formula, symmetry, case, functional, result, observed
Br2 Cs3 Ge1 I3, Pmm2, -, DFT-HSE06, computed least direct gap 1.79 eV, -
Ca1 Fe2 P2, I4/mmm, -, DFT-PBE, volume 14.6 Å³/atom, volume 14.84 Å³/atom (diffraction)
Ba1 Tl2, P63/mmc, -, DFT-r2SCAN, formation energy -0.51 eV/atom, -
Ba4 O1 Sb2, I4mm, -, "r2SCAN, of the electrons alone, at long wavelengths", birefringence 0.077; refractive index 2.818, -
As1 I1 Te1, P3m1, -, rev-vdW-DF2, formation energy -0.13 eV/atom, -
zincblende cadmium telluride, F-43m, -, DFT-HSE06, computed band gap 1.57 eV, "band gap 1.49 eV (zincblende, 298 K, direct)"
HgTiO3, R-3c, -, DFT-r2SCAN, density 8.62 g/cm³; energy above competing phases 73 meV/atom; cohesive energy 4.82 eV/atom, -
I1 In1 Pb3 S3, P3m1, -, r2SCAN with spin-orbit coupling, share of the conduction edge's spins on one axis in r2SCAN 100 %; spin splitting at the conduction edge in r2SCAN 174 meV; share of the valence edge's spins on one axis in r2SCAN 50 %; spin splitting at the valence edge in r2SCAN 20 meV; Rashba coefficient of the conduction edge in r2SCAN 2.04 eV Å, -
B2 Na1 O6 Ta1, R-3, -, r2SCAN with spin-orbit coupling, band gap with spin-orbit coupling in r2SCAN 4.49 eV, -
BaPtAs, P-6m2, -, "r2SCAN, from the optical spectrum", plasma energy of the free electrons 4.41 eV, -
Sm3AgSiSe4S3, P63, -, r2SCAN+rVV10, formation energy -1.63 eV/atom, -
cubic strontium molybdate(IV), -, -, DFT-r2SCAN, redness a* less yellowness b* -65, -
calcium selenate (CaSeO4), I41/a, -, DFT-HSE06, computed band gap 5.82 eV, -
Ni1 Si3 Sr1, I4mm, -, DFT-r2SCAN, formation energy -0.45 eV/atom, -
C4 N4 Pb1 Ru1, P21, -, DFT-HSE06, computed band gap 2.82 eV, -
Au1 Cd1 Cs1 Se2, Cmme, -, r2SCAN+rVV10, formation energy -0.84 eV/atom, -
Cu1 Y1, Pm-3m, -, DFT-PBEsol, formation energy -0.22 eV/atom, "formation enthalpy -39 kJ/mol, or -0.2 eV/atom"
Ag1 Mo1 Nb1 O6, P-1, -, r2SCAN with independent particles and HSE06's gap, electronic permittivity by independent particles 5.15; spread of the onset of absorption between polarisations 0.36 eV; limiting solar efficiency of a film 500 nm thick 7.2 %; absorption coefficient at 589 nm 0.00 per μm, -
CaPbF4, I41/amd, -, r2SCAN+rVV10, computed band gap 5.08 eV, -
Bi2O2(TeO3), Cm, -, r2SCAN+rVV10, volume 16.5 Å³/atom, Bi2O2(TeO3) (Aem2): volume 16.48 Å³/atom (diffraction)
Cl2 H1 Lu1, R3m, -, r2SCAN+rVV10, density 5.58 g/cm³; energy above competing phases -51 meV/atom; cohesive energy 4.42 eV/atom, -
eta-Ti3N2, -, -, "phonons alone in r2SCAN, at 300 K", mean free path of electrons at 300 K in r2SCAN 5.5 nm, -
Cu1 Mg1, Pm-3m, no spin, DFT-r2SCAN, density 4.81 g/cm³; cohesive energy 2.86 eV/atom; states at Fermi level 0.28 per eV per atom, -
Cl4 In1 Tl3, Pmmn, -, DFT-HSE06, computed least direct gap 2.57 eV, -
Cr2 Hg1 Mg1 O8, C2/m, -, G0W0@r2SCAN (with r2SCAN's spin-orbit coupling added), computed least direct gap by G0W0 with spin-orbit coupling 3.68 eV; computed excess of the least direct gap over the band gap by G0W0 with spin-orbit coupling 0.17 eV, -
Cs1 Te3 Y1 Zn1, Cmcm, -, DFT-r2SCAN, formation energy -1.32 eV/atom, -
Ba4Sb2ICl, R-3m, -, r2SCAN+rVV10, formation energy -1.80 eV/atom, -
K1 O3 Rb1 Si1, P21, -, "a learned potential, harmonic, on a structure that the potential relaxed and DFT didn't", "lowest optical phonon at Γ (negative if imaginary) by a learned potential 37 cm⁻¹; highest phonon at Γ without the LO shift by a learned potential 1009 cm⁻¹; lowest phonon among the waves that double the cell (negative if imaginary) by a learned potential 18 cm⁻¹; most imaginary phonon (negative, or 0 if there is none) by a learned potential -15 cm⁻¹; top of the phonon spectrum by a learned potential 1079 cm⁻¹", -
Mg1 N2 Ta1, P63/mmc, -, DFT-r2SCAN, volume 10.3 Å³/atom, -
Ge2 Pd2 Y1, I4/mmm, -, "PBEsol, Reuss's bound at 300 K", Reuss bulk modulus at 300 K by PBEsol 116.9 GPa, -
H2 Mo1 Ta2, I4/mmm, -, DFT-r2SCAN, density 13.37 g/cm³; energy above competing phases 20 meV/atom; cohesive energy 5.41 eV/atom; states at Fermi level 0.24 per eV per atom, -
Ge1 Na1 Se4 Y1, P21/m, -, DFT-r2SCAN, volume 26.5 Å³/atom, -